Computed values

According to PET-OMat-S (machine-learned potential), orthorhombic ordered Sc0.625In0.375N (Pmm2) (uniaxial strain ∥ [010]: +1.6%) has a strain energy of 2.054 meV atom⁻¹ and a σ (uniaxial, tension positive) of 3.338 GPa. At the DFT (PBEsol) level, rhombohedral ordered Al0.8Ga0.2N (R3m) ((0001)-plane biaxial strain: -0.8%) shows an electron effective mass of 0.38 m0. At the DFT (PBEsol) level, trigonal AlN3Sc2 (P-3m1) shows a theoretical E_g^dir of 1.743 eV. In experiments on Os (P63/mmc) at ambient pressure, the volume is 13.99 Å³/atom (diffraction). At the DFT (PBEsol) level, hexagonal osmium (P63/mmc) (P = 2 GPa) shows a volume per atom of 13.8 Å3/atom.